Sc3Co2Ge3 (space group Cmcm), +2% biaxial strain in the (001) plane; MACE-MPA-0 (machine-learned potential); mean atomic volume: 16.8 Å^3/atom; vs experiment: unstrained Sc3Co2Ge3 (Cmcm): volume = 16.76 Å³/atom (diffraction)
Mg2HgZn3S6 (space group P3m1, no. 156); r²SCAN; mean atomic volume: 21.6 Å^3/atom
Ti3NiSi4 (space group Pm, no. 6), -4.5% biaxial strain in the (100) plane; MACE-MPA-0 (machine-learned potential); mean atomic volume: 13.5 Å^3/atom
Hg3SeTe2 (space group P3m1, no. 156); PET-OMAD-S+D3(BJ) (machine-learned potential); mean atomic volume: 31.5 Å^3/atom
BaMg14Ga (space group Amm2), +1% biaxial strain in the (010) plane; PET-OMat-S (machine-learned potential); mean atomic volume: 25.0 Å^3/atom
SrMg2Bi2 (space group P-3m1), -2.4% uniaxial strain along [11-20]; GGA-PBEsol; mean atomic volume: 31.0 Å^3/atom
Mg6SiSnGe (space group Imm2, no. 44); vdW-DF-cx; mean atomic volume: 23.0 Å^3/atom
BiSbSe3 (space group R3m, no. 160); GGA-PBEsol; mean atomic volume: 25.6 Å^3/atom
Li2TaNbO6 (space group R3), +2% biaxial strain in the (0001) plane; SevenNet-l3i5 (machine-learned potential); mean atomic volume: 11.3 Å^3/atom
In3Na5O4 (space group Pmm2, no. 25); r²SCAN; mean atomic volume: 17.8 Å^3/atom
ordered KTa0.5Nb0.5O3 (space group P4/mmm, no. 123); GGA-PBE; mean atomic volume: 13.1 Å^3/atom
MoSSe (space group P3m1, no. 156); optB88-vdW; mean atomic volume: 19.5 Å^3/atom
cubic double perovskite Sr2GaSbO6, -1% biaxial strain in the (110) plane; PET-MAD-S 1.6+D3(BJ) (machine-learned potential); mean atomic volume: 11.9 Å^3/atom
TaNbO5 (space group P2/m), +1.2% biaxial strain in the (001) plane; GGA-PBEsol; mean atomic volume: 17.7 Å^3/atom
MgZn2O3 (space group P3m1); GGA-PBE; mean atomic volume: 12.3 Å^3/atom
Li4Co3Sn5O16 (space group Cm, no. 8); PBE+U; mean atomic volume: 11.5 Å^3/atom